Calculated properties

At the DFT-PBEsol level, ZrSnO₄ in C2, No. 5 ((001) plane strained biaxially by +1.5%) shows a V/N of 25.8 A^3/atom.
At the PBE+D3 level, Hg₃PAs in P6̄m2, No. 187 shows a V/N of 26.3 A^3/atom.
At the Tersoff (force field) level, zincblende gallium nitride (uniaxially strained by -1.5% along [111]) shows a V/N of 11.3 A^3/atom. Experiment gives unstrained GaN (P63mc) a volume of 11.52 Å³/atom (diffraction).
According to DFT-PBEsol, BiAlO₃ in R3m, No. 160 has a V/N of 11.1 A^3/atom.
According to DFT-PBE, Rh5Ni3 in Cmm2 has a V/N of 13.0 A^3/atom.
According to PET-OMAD-S (machine-learned potential), NbMo₃N₄ in P6₃mc, No. 186 (at 5 gigapascals) has a V/N of 9.9 A^3/atom.
At the revPBE level, Cd₅Sn in R32, No. 155 shows a V/N of 25.1 A^3/atom.
At the GFN1-xTB (tight binding) level, InGa₂As₃ in Imm2, No. 44 shows a V/N of 24.4 A^3/atom.
According to DFT-PBEsol, Zr₂HfGeO₈ in Cm, No. 8 has a V/N of 13.7 A^3/atom.
At the SCAN level, K3Sr in Pm-3m shows a V/N of 69.7 A^3/atom.
At the DFT-r2SCAN level, KMgBi in P4/nmm shows a V/N of 33.8 A^3/atom.
According to DFT (LDA), AlBN₂ in P6̄m2, No. 187 has a V/N of 11.8 A^3/atom.
At the DFT-PBE level, GaSc₃N₄ in Cm, No. 8 shows a V/N of 13.2 A^3/atom.
At the DFT-PBEsol level, ScIn2B3N6 in P31m shows a V/N of 10.0 A^3/atom.
At the SevenNet-l3i5 (machine-learned potential) level, ZnGaAlO₄ in Imma, No. 74 shows a V/N of 10.3 A^3/atom.
At the DFT-PBE level, A15 Nb₃Si in Pm3̄n, No. 223 (at 8 gigapascals) shows a V/N of 16.0 A^3/atom. In experiments on Nb3Si (Pm-3m) at ambient pressure, the volume is 18.79 Å³/atom (diffraction).